compound  space group  case  expt.  functional  remark  result
C2Cl3N  Cmc21  at 3 GPa  -  r2SCANh  -  calculated band gap 5.43 eV
In₃Ga₂SbAs₄  No. 8  -  -  PET-OMAD-S (machine-learned potential)  -  shear modulus (Hill average) 26.15 GPa; Young's modulus (Hill average) 67.37 GPa; Poisson's ratio (Hill average) 0.288; Vickers hardness (empirical estimate) 3.949 GPa; longitudinal speed of sound in a polycrystal 3.973 km/s; transverse speed of sound in a polycrystal 2.168 km/s
ScIn3C3  P63/mmc  -  -  PBEsol  -  mean electron mass 0.09 electron masses
CaPb₂S₃  No. 164  -  -  LDA  -  lowest optical phonon at the zone centre (negative if imaginary) 48.99 cm⁻¹
Sr₂CdH₆  No. 164  -  -  SevenNet-0 (machine-learned potential)  -  volume 12.6 Å³ per atom
Ni₃AuSn₂Sb  No. 8  +2% (001) biaxial strain  -  r²SCAN  -  density of states within about 0.2 eV of the Fermi level 0.456 states/eV per atom; energy relative to the unstrained cell 7.016 meV/atom; mean in-plane stress, positive in tension 3.170 GPa
IrMoO5  Amm2  at 2 GPa  -  r²SCAN  -  lattice constant a 3.753 Å; lattice constant b 3.909 Å; lattice constant c 12.35 Å; density 6.752 g/cm³; mean distance to the nearest neighbour 1.880 Å
Ta₂NbS₄  No. 6  -  -  PET-MAD-S 1.6 (machine-learned potential)  -  shear modulus (Hill average) 60.27 GPa; Young's modulus (Hill average) 148.3 GPa; Poisson's ratio (Hill average) 0.230; longitudinal speed of sound in a polycrystal 4.889 km/s; transverse speed of sound in a polycrystal 2.895 km/s; elastic Debye temperature 356.3 K
Sc₅Co₄Ga  No. 123  uniaxial strain ε = +2.4% along [100]  -  TASK  -  density of states within about 0.2 eV of the Fermi level 0.350 states/eV per atom; spin polarisation near the Fermi level 19.35 %; largest spin moment on one atom 1.186 μB
WNbSi₄C₆  No. 156  -  -  r²SCAN  -  density of states within about 0.4 eV of the Fermi level 0.303 states/eV per atom
C₆H₁₄AgN₄O₁₂  No. 2  -  -  rVV10  -  volume 9.3 Å³ per atom
Rb2CaMgSb2  P-4m2  -  -  mBJ  -  calculated smallest direct gap 2.103 eV
Au4Ga3Bi3  P3m1  -  -  PBEsol  without LO-TO splitting  top optical phonon 165 cm⁻¹
Sr₂LiAgP₂  No. 25  -  -  r²SCAN  -  calculated band gap 0.23 eV
Ag₂ZnBr₄  No. 39  constrained to the Ag₂ZnCl₄ lattice  -  PBEsol  -  mean electron mass 0.25 electron masses
Al4SiC4  P63mc  -  -  GLLB-SC  -  mean electron mass 0.35 electron masses
Pb₂ZnS₂Se  No. 36  -  -  r²SCAN  -  calculated smallest direct gap 1.815 eV
Zr₄CdC₂As  No. 187  -  -  LDA  doubtful: it includes the strain energy of another functional's geometry  energy of formation -0.82 eV per atom
C₂₈H₃₂HgO₉  No. 5  -  -  r2SCAN+D3(BJ)  -  volume 9.1 Å³ per atom
Hf₃Zr₂TiCu₆  No. 35  constrained to the Hf₃Zr₂TiAg₆ lattice  -  HSE06  -  density of states within about 0.4 eV of the Fermi level 0.502 states/eV per atom
HfTaW2Si4  Pmmm  -  -  OFR2  doubtful: it includes the strain energy of another functional's geometry  energy of formation -0.05 eV per atom
TaNbW6  Cmmm  -  -  TM  -  calculated band gap 0.00 eV
antimony telluride (Sb₂Te₃)  No. 164  -  Sb2Te3 (R-3m): volume = 31.97 Å³/atom (302 K, diffraction)  HSE06+D3  -  volume 33.0 Å³ per atom
CsRb₂RhO₄  No. 119  uniaxial [001] strain of -3%, laterally clamped  -  CHGNet 0.3.0 (machine-learned potential)  -  energy relative to the unstrained cell 1.893 meV/atom; uniaxial stress, positive in tension -0.812 GPa
Hf₂Te₃SeCl₄  No. 8  -  -  HSE06+D3  -  calculated smallest direct gap 1.307 eV
TaW2Ag  Fm-3m  -  -  r²SCAN  -  energy of formation 0.70 eV per atom
Nb₂W₂S₇Se  No. 156  -  -  GFN1-xTB (tight binding)  doubtful: it relaxed to a cell whose proportions differ from the given one's by over 8%  volume 16.8 Å³ per atom
erbium phosphide (ErP)  No. 194  -  ErP (rock salt): ordered moment = 5.7 μB (for Er)  r²SCAN  -  density of states within about 0.2 eV of the Fermi level 2.393 states/eV per atom; mean Fermi velocity 0.295 10⁵ m/s; spin polarisation near the Fermi level -96.66 %; largest spin moment on one atom 2.924 μB
ZnNi₅  No. 65  uniaxial [100] strain of +3%, laterally clamped  -  r²SCAN  -  net moment 0.44 μB per atom
WTiO4  I41md  +2.4% biaxial strain in the (001) plane  -  r²SCAN  doubtful: the average over energy may be far from the value at the Fermi level itself, and can even change the other way  density of states within about 0.4 eV of the Fermi level 0.475 states/eV per atom
CsHBr2  I4/mcm  -  -  WC  -  shear modulus (Hill average) 5.45 GPa; Young's modulus (Hill average) 14.21 GPa; elastic constant C11 18.52 GPa; elastic constant C12 10.94 GPa; elastic constant C13 8.40 GPa
Mo2IrPt5  Amm2  +2% biaxial strain in the (001) plane  -  SOGGA  -  volume 15.1 Å³ per atom